* monoclinic KO3Cl (P21/m, No. 11): PBEsol wavenumber of the lowest-lying optical phonon at the Brillouin zone centre (negative if imaginary) 54.21 1/cm
* chalcopyrite AgAlSe2 (I-42d), at 1 GPa: r2SCAN (remark: without LO-TO splitting) ω_max(Γ) 367 1/cm
* NbScC2 (R-3m, No. 166), lattice parameters set to TiNbC2 values: PBEsol electrical resistivity at 300 K 12.8 μΩ·cm
* Ru4Y2Ge2AsP (Amm2, No. 38): SOGGA calculated band-gap energy 0.00 eV
* Si2N2O (Cmc21), +4.5% biaxial strain in the (001) plane: PBEsol E_strain 53.78 meV per atom, average in-plane normal stress (+ tensile, − compressive) 15.86 GPa
* AuZr (P4/nmm, No. 129): r2SCAN cell volume per atom 19.9 Å^3/atom
* Ag2CuGd3O6 (C2/m, No. 12): HSE06 polycrystalline longitudinal sound velocity 4.725 km/s, polycrystalline transverse sound velocity 2.155 km/s, ΘD (elastic) 281.6 K
* SnK4GeSe2Te2 (Pm, No. 6): r2SCAN+rVV10 effective mass of electrons 0.36 m₀
* Ca2PtCu3 (R-3m): r2SCAN electrical resistivity at 300 K 24.5 μΩ·cm
* CaSrLi2As2 (P-3m1, No. 164): PBEsol ΘD (elastic) 368.1 K
* CuK2F2Br2 (C2/m, No. 12): HSE06 (remark: doubtful: two programs disagree under PBEsol) calculated band-gap energy 2.61 eV
* NbO (Pm-3m), +1% uniaxial strain along [111]: r2SCAN wavenumber of the lowest-lying optical phonon at the Brillouin zone centre (negative if imaginary) 127.9 1/cm
* TiW2SiC4 (P3m1, No. 156), +2% (0001) biaxial strain: BEEF-vdW electronic DOS in a window of about ±0.2 eV centered on the Fermi energy 0.504 states/eV per atom, E_strain 8.745 meV per atom, average in-plane normal stress (+ tensile, − compressive) 5.537 GPa
* Mo4Ta (I4/m, No. 87), +1.2% (001) biaxial strain: CHGNet 0.3.0 (machine-learned potential) E_strain 3.637 meV per atom, average in-plane normal stress (+ tensile, − compressive) 2.648 GPa
* ZrSc3Mo6Cr2 (R3m): PBEsol elastic stiffness constant C33 245.4 GPa, elastic stiffness constant C44 49.59 GPa, Voigt-Reuss-Hill Poisson ratio ν_VRH 0.356, polycrystalline longitudinal sound velocity 5.817 km/s, polycrystalline transverse sound velocity 2.747 km/s, ΘD (elastic) 358.9 K
* WCl6 (R-3), at 8 GPa: LDA cell volume per atom 18.6 Å^3/atom [measured: WCl6 (R-3) at ambient pressure: volume 25.50 Å³/atom (diffraction)]